Simulation summary

Within HSE06, Rb3Mg2HgBi3 (Cmme) is found to have a calculated electronic band gap of 0.8 eV.

Mn2O3 (P21/c) was studied in r2SCAN+U+rVV10, where its ΔE_f equals -1.9 eV/atom. As measured, Mn2O3 (cubic, Ia-3) has a formation enthalpy of -958 kJ/mol (298 K).

LiMn2AsN (P4/mmm, tetragonal) was studied in r2SCAN, where its crystal density equals 5.37 g cm⁻³, its cohesive energy equals 3.75 eV/atom and its density of states at the Fermi level equals 0.26 per eV per atom.

Within r2SCAN, Na3N (Pm-3m) is found to have an atomic volume of 26 Å3/atom. In experiments on it, the volume is 26.37 Å³/atom (293 K, diffraction).

Within HSEsol, AgBiSCl2 (Cmcm, orthorhombic) is found to have a calculated electronic band gap of 2.0 eV.

Within PBEsol+DMFT at 600 K, Sr2FeAs2 (Ibam) (double counting: following, kelvin: 600) is found to have a magnetic-ion contribution to the states at the poorer edge of that gap of 0.0 %.

Within PBE, LaFeGe3 (I4mm) is found to have a ΔE_f of -0.5 eV/atom.

Within r2SCAN, Y2Ir3Si5 (Cmc21, orthorhombic) is found to have a net magnetization of 0.0 μB per atom.

Within r2SCAN, RbLiMnO2 (P3m1, trigonal) is found to have a maximum local magnetic moment of 3.82 Bohr magnetons, a magnetization of 0.00 T and a magnetic energy difference ΔE = E_other − E_FM (lowest-energy other order) of -108.6 meV per magnetic atom.

K2Sr(SO4)2 (R-3m) was studied in HSE06, where its calculated electronic band gap equals 7.9 eV.

Na2PuF6 (Immm, orthorhombic) was studied in r2SCAN, where its atomic volume equals 14 Å3/atom.

sodium thioarsenite (R3c, rhombohedral) was studied in HSE06, where its calculated electronic band gap equals 3.1 eV.

Mg2Ru5Sn3 (C2/m, monoclinic) was studied in r2SCAN, where its calculated electronic band gap equals 0.0 eV.

Within HSE06+D3, chlorine nitrate (P212121, orthorhombic) is found to have a ΔE_f of -0.1 eV/atom.

ZrCrB4 (Cmmm, orthorhombic) was studied in PBE, where its ΔE_f equals -0.7 eV/atom.

Cs2NaLaAs2 (P-4m2, tetragonal) was studied in HSE06, where its calculated E_g^dir equals 1.97 eV.